Calculated properties

Au2SO4 (space group Fddd), 2D slab, 2-layer
functional: PBE+D3(BJ)
calculated smallest direct gap: 1.698 eV

IrSn2 (space group Fm-3m), (110) face, 11.2 Å thick layer
functional: DFT-LDA
remark: doubtful
density of states within about 0.2 eV of the Fermi level: 0.531 states/eV per atom

AlOCl (space group Pmmn), 2D slab, 2-layer
functional: DFT-LDA
ionization potential: 8.0 eV

TiOCl (space group Pmmn), 2D slab, 2-layer
functional: rVV10
density of states within about 0.2 eV of the Fermi level: 0.554 states/eV per atom

karrooite (MgTi2O5) (space group Cmcm), (001) surface, 10.1 Å film
functional: GGA-PBE
surface energy: 1.1 J/m²

AlInGa2O6 (space group Cm)
functional: DFT-LDA
remark: doubtful
hole mass (harmonic mean over directions): 0.755 m_e

MoTe2 (space group P21/m), sheet, 1 layer
functional: PBE+D3(BJ)
formation energy: -0.1 eV per atom

HfZrO4 (space group P21/m), (010) surface, 5.4 Å film
functional: HSE06@PBE
electron affinity: 1.8 eV

NbSSe (space group R3m), 2D slab, 1L nanosheet
functional: DFT-LDA
remark: doubtful: it includes the strain energy of another functional's geometry
formation energy: -1.0 eV per atom

IrCuAl4 (space group I422), (100) surface, 12.2 Å film
functional: GGA-PBE
work function: 4.2 eV

Pb6S5Se (space group C2/m)
functional: RPBE
remark: doubtful: it includes the strain energy of another functional's geometry
formation energy: -0.5 eV per atom

GaAlPSb (space group P3m1), (11-20) surface, 12.3 Å film
functional: HSE06 hybrid DFT
calculated band gap: 1.4 eV

Cu2PBr (space group R3m), (11-20) face, 5.5 Å thick layer
functional: GGA-PBE
remark: doubtful: the cells may differ in a second way, such as a distortion that only some of them made, so their differences needn't come from the stated change
surface energy: -0.1 J/m²

Hf9Si9C16P2 (space group R3m), large pair separation
functional: GGA-PBEsol
remark: doubtful
net spin moment of the cell: 0.409 μB
largest spin moment on one atom: 0.015 μB
interaction energy of the pair (negative for attraction): -0.052 eV

chalcopyrite CdGeAs2, Ga substituting for Ge, sublattice concentration 1/8
functional: GGA-PBE
remark: doubtful: it includes the strain energy of another functional's geometry
substitution energy: -0.1 eV

Bi2SbGaTe6 (space group Cm), 2D slab, 1L nanosheet
functional: rev-vdW-DF2
remark: doubtful
electron affinity: 5.1 eV

NiIr (space group P4/mmm)
functional: GGA-PBEsol
density of states within about 0.4 eV of the Fermi level: 1.331 states/eV per atom
Drude plasma energy (mean over directions): 7.265 eV
Drude plasma energy (in the basal plane): 7.505 eV
Drude plasma energy (along c): 6.758 eV
resistivity times mean free path, ρλ (mean over directions): 4.864 10⁻¹⁶ Ω m²
resistivity times mean free path, ρλ (in the basal plane): 4.681 10⁻¹⁶ Ω m²

GeHfSn2Si2N8 (space group Pm)
functional: GGA-PBE
calculated band gap: 1.0 eV

InGaSe2 (space group R3m)
functional: PET-OMAD-S+D3(BJ) (machine-learned potential)
bulk modulus: 36 GPa

GaTeCl (space group Pnnm), 2D slab, 1L nanosheet
functional: PBE+D3(BJ)
ionization potential: 6.6 eV

MgCdZnO3 (space group P3m1)
functional: GGA-PBE
lattice constant a: 3.363 Å
lattice constant c: 8.418 Å

tetragonal SrSnO3 (space group I4/mcm)
functional: GGA-PBEsol
volume: 13 Å³ per atom
observed: SrSnO3 (Pnma): volume 13.07 Å³/atom (diffraction)

K4ZnAs2 (space group R-3m)
functional: GGA-PBEsol
formation energy: -0.4 eV per atom

TiPt2PdSi4 (space group Pm), Sb substituting for Si (site 1 of 4), 12.5% Sb
functional: revPBE
density of states within about 0.4 eV of the Fermi level: 0.533 states/eV per atom

cubic perovskite SrTiO3, Ba substituting for Sr, sublattice concentration 1/8
functional: GGA-PBE
substitution energy: 0.4 eV

Zr2Sn2S7Se (space group Cm), neutral Zr vacancy (next to 5 S and 1 Se), 24-atom supercell
functional: r2SCAN meta-GGA
mean outward shift of the defect site's first shell of neighbours: -0.192 Å
largest shift of a host atom: 0.802 Å

LiAuSn2 (space group P-3m1), (10-10) face, 14.9 Å thick layer
functional: DFT-LDA
work function: 4.1 eV

KC (space group Immm), (100) surface, 7.0 Å film
functional: PBE+D3
ionization potential: 3.8 eV

Si5C (space group I-4m2), B substituting for C, sublattice concentration 1/5
functional: BLYP
density of states within about 0.4 eV of the Fermi level: 0.136 states/eV per atom

galena (PbS), (001) face, 18.0 Å thick layer
functional: GGA-PBE
electron affinity: 3.3 eV
observed: PbS (Fm-3m): electron affinity 4.6 eV (300 K)

Sn6GeSi5 (space group P1), neutral Li interstitial defect, 24-atom cell, μ_i = μ_i(pure element)
functional: revTPSS
remark: doubtful: it includes the strain energy of another functional's geometry
formation energy: -0.4 eV

zinc blende CuCl, (110) face, 5.8 Å thick layer
functional: HSEsol
remark: doubtful: the cells may differ in a second way, such as a distortion that only some of them made, so their differences needn't come from the stated change
electron affinity: 3.7 eV